DFT results

We ran DFT-r2SCAN on L12 FePt3 (space group Pm-3m, cubic) (+1.6% (001) biaxial strain) (remark: not the ground state) and found that its net moment is 1.25 μB/atom. Experiment gives unstrained FePt3 (disordered fcc, Fm-3m) a saturation moment per atom of 1 μB (disordered by cold working, low temperature). When Ge2IrPdSi2 (space group R-3m, rhombohedral) is calculated with optB88-vdW (remark: doubtful: it includes the strain energy of another functional's geometry), the energy of formation is -0.12 eV/atom. When MgAu2Ga (space group Fm-3m) is calculated with PET-OMat-S (machine-learned potential), the volume is 17.7 Å³/atom. When MgAu2Ga (P63/mmc) is measured, the volume is 17.91 Å³/atom (297 K, diffraction). We ran DFT (LDA) on Al5Ir2Nb (space group I4/mmm, tetragonal) (lattice fixed to that of NbNi2Al5) and found that its density of states within about 0.2 eV of the Fermi level is 0.119 states/eV per atom. We ran DFT-HSE06 on MnSe5V (space group P21/m, monoclinic) (lattice fixed to that of NbMnSe5) and found that its theoretical band gap is 0.00 eV. We ran DFT-r2SCAN on NbNiRu2 (space group P4/mmm, tetragonal) and found that its lattice constant a is 3.838 Å, its lattice constant c is 3.723 Å, its density is 10.71 g/cm³ and its mean distance to the nearest neighbour is 2.674 Å. When Br4I2Sn3 (space group P-3m1, trigonal) (+2% (0001) biaxial strain) is calculated with DFT-r2SCAN, the hole mass (harmonic mean over directions) is 1.159 m_e. We ran Stillinger-Weber (force field) on Cd5Se4Te4Zn3 (space group Cm, monoclinic) and found that its lowest optical phonon at the zone centre (negative if imaginary) is 54.24 cm⁻¹. When C18H12N2Se2 (space group P-1, triclinic) is calculated with r2SCAN+D3(BJ) (remark: doubtful: it relaxed to a cell whose proportions differ from the given one's by over 8%), the theoretical band gap is 0.25 eV. We ran AM05 on CuGa2PS2 (space group I-4m2, tetragonal) (+3% axial strain in the [001] direction) and found that its hole mass (harmonic mean over directions) is 0.297 m_e, its energy relative to the unstrained cell is 4.026 meV/atom and its uniaxial stress, positive in tension is 2.301 GPa. When Pd7Pt (space group Cmmm, orthorhombic) is calculated with DFT (LDA), the density of states within about 0.2 eV of the Fermi level is 2.176 states/eV per atom. When AgAu3CuSn3 (space group P3m1, trigonal) (-1.5% (10-10) biaxial strain) is calculated with DFT-r2SCAN, the density of states within about 0.2 eV of the Fermi level is 0.376 states/eV per atom and the mean in-plane stress, positive in tension is -1.180 GPa. We ran vdW-DF on AlTeF (space group P-1) and found that its hole mass (harmonic mean over directions) is 0.606 m_e. When rhombohedral AlLaO3 is calculated with DFT-HSE06, the theoretical smallest direct gap is 5.547 eV. Experimentally, AlLaO3 (R-3c) has a band gap of 5.6 eV (perovskite). We ran GW (G0W0@r2SCAN) on BiLi9Sb2 (space group Immm, orthorhombic) (remark: doubtful: the k-mesh, or the interpolation on it, may be too coarse) and found that its theoretical band gap is 1.10 eV. When SeSnTi (space group P4/nmm, tetragonal) is calculated with PET-OMAD-S (machine-learned potential), the elastic constant C44 is 31.60 GPa, the Poisson's ratio (Hill average) is 0.292, the longitudinal speed of sound in a polycrystal is 4.788 km/s, the transverse speed of sound in a polycrystal is 2.596 km/s and the elastic Debye temperature is 319.3 K.